Calculated properties

* Al1 Co1 Li1 V1 in F-43m: vdW-DF-cx (remark: without LO-TO splitting) maximum zone-center phonon frequency (no LO-TO splitting) 507 cm^-1
* Ge1 Zr2 in P4/nmm: DFT-PBEsol mean atomic volume 19.5 Å³ per atom
* ordered In0.25Ga0.75P0.75As0.25 in P3m1: PET-MAD-S 1.6 (machine-learned potential) (remark: without LO-TO splitting) maximum zone-center phonon frequency (no LO-TO splitting) 375 cm^-1
* BaBiSe3 in Imma: MS-PBEl DOS within ~0.2 eV of EF 0.184 states/eV per atom
* Mg1 S1 Se3 Sn3 in R3m: DFT-HSE06 mean atomic volume 25.3 Å³ per atom
* AgCu2AsTe4 in I-42m, +0.8% biaxial strain in the (001) plane: DFT-r2SCAN DOS within ~0.2 eV of EF 0.203 states/eV per atom, strain energy 0.564 meV per atom, average of the two in-plane principal stresses (tension taken as positive) 0.431 GPa
* Ga1 Ge1 Sc1 Zn1 in Pmmm: DFT (LDA) mean atomic volume 15.8 Å³ per atom
* N1 Te1 Zr2 in P63/mmc: PET-MAD-S 1.6 (machine-learned potential) mean atomic volume 17.6 Å³ per atom
* Mo1 S1 Se3 V1 in P3m1: rVV10 (remark: without LO-TO splitting) maximum zone-center phonon frequency (no LO-TO splitting) 403 cm^-1
* Al1 Au1 Pt2 in P4/mmm: EAM (force field) bulk modulus B 207 GPa
* LaZn5P in P4/mmm: optB88-vdW mean atomic volume 21.1 Å³ per atom
* Hf1 Mo1 Pt1 Ti1 in P4mm: DFT-HSE06 (remark: doubtful: differences from other cells or methods may come from unequal k-meshes, smearings or other settings) lowest ω_opt(Γ) (< 0 if imaginary) 83.41 cm^-1
* Zn3CdO4 in P-43m: mTASK effective mass of electrons 0.20 m0
* In1 Mg1 Zr2 in I4/mmm: DFT-HSE06 mean atomic volume 21.7 Å³ per atom
* F6 Hg1 Si1 in R-3: DFT-HSE06 mean atomic volume 13.4 Å³ per atom
* O6 Ra2 Se1 Zn1 in Fm-3m: DFT-PBEsol mean atomic volume 13.2 Å³ per atom
* Cr1 Rb1 S2 in R3m: PBEsol+DMFT largest paramagnetic-state d-shell local moment at long times 3.155 μ_B, largest instantaneous d-shell magnetic moment 3.354 μ_B
* MgHfSiO5 in Cc, at 4 GPa: DFT-PBEsol lowest ω_opt(Γ) (< 0 if imaginary) 68.81 cm^-1, mean electronic dielectric constant ε∞ 3.451, zero-frequency electronic refractive index (directional average) 1.858
* InGa4P5 in R3m, -1% uniaxial strain along [0001]: DFT-PBEsol mean atomic volume 21.0 Å³ per atom
* C6 Cr1 Mo1 Si4 in P3m1: DFT-PBEsol bulk modulus B 215 GPa
* Sc3Pd2Ga3Si in P-62m: DFT (LDA) mean atomic volume 16.5 Å³ per atom
* wurtzite SiGe in P63mc, at 2 GPa: DFT-r2SCAN mean atomic volume 20.8 Å³ per atom
* As3 La6 Sb1 Se2 in C2: PET-OMAD-S (machine-learned potential) lowest ω_opt(Γ) (< 0 if imaginary) 61.69 cm^-1
* B2NP in P3m1, +3% biaxial strain in the (10-10) plane, other dimensions held: optB88-vdW strain energy 26.97 meV per atom, average of the two in-plane principal stresses (tension taken as positive) 14.82 GPa
* Al3PAs2 in I4/mmm: DFT-PBEsol DOS within ~0.2 eV of EF 0.381 states/eV per atom
* hcp Ru in P63/mmc, uniaxial ε_[0001] = +3%, ε⊥ = 0: DFT-HSE06 computed electronic band gap 0.00 eV; vs observed: unstrained Ru (P63/mmc): band gap 0 eV (a metal, no gap)
* Ga4 N3 Sb1 in P3m1: DFT-HSE06 DOS within ~0.2 eV of EF 0.109 states/eV per atom
* SiS2F5 in C2/m: MS-B86bl DOS within ~0.4 eV of EF 0.139 states/eV per atom
* CuInBi in P63mc: DFT-HSE06 heat of formation 0.07 eV/atom
* Ag2 Br2 Hg1 I2 in P1, +1.5% biaxial strain in (010), no Poisson relaxation: AM05 strain energy 1.370 meV per atom, average of the two in-plane principal stresses (tension taken as positive) 0.399 GPa
* Ca2 O4 Pt1 in Cmmm: DD-r²SCANH computed electronic band gap 4.02 eV
* C1 Hf1 N3 Nb3 in P4mm: DFT-PBEsol mean atomic volume 10.9 Å³ per atom